Simulation summary

bismuth selenochloride (P2_1/m, No. 11) / r2SCAN+D3(BJ) / volume: 30.0 Å³ per atom
ZnAl2O4 spinel (Fd-3m), -0.5% uniaxial strain along [110] / rigid-ion Morse (force field) / volume: 9.3 Å³ per atom [measured: unstrained ZnAl2O4 (Fd-3m): volume 9.44 Å³/atom (diffraction)]
Pb3CdSSe3 (P4mm, No. 99), (001) in-plane biaxial strain of -0.5% / GGA-PBEsol / volume: 26.0 Å³ per atom
intermetallic MnFe3 (R-3m, No. 166) / MACE-MPA-0 (machine-learned potential) / volume: 11.4 Å³ per atom
BAl3As2P2 (Pm) / LAK / volume: 19.6 Å³ per atom
magnesium tin telluride (Mg2SnTe4) (I-42m, No. 121) / r²SCAN / volume: 36.6 Å³ per atom
CoTeBr (P2_1/m, No. 11) / vdW-DF2 / volume: 25.4 Å³ per atom
calcium niobium tin germanide (Ca2Nb2SnGe) (Cmcm, No. 63), -0.5% [010] uniaxial strain / r²SCAN / volume: 23.5 Å³ per atom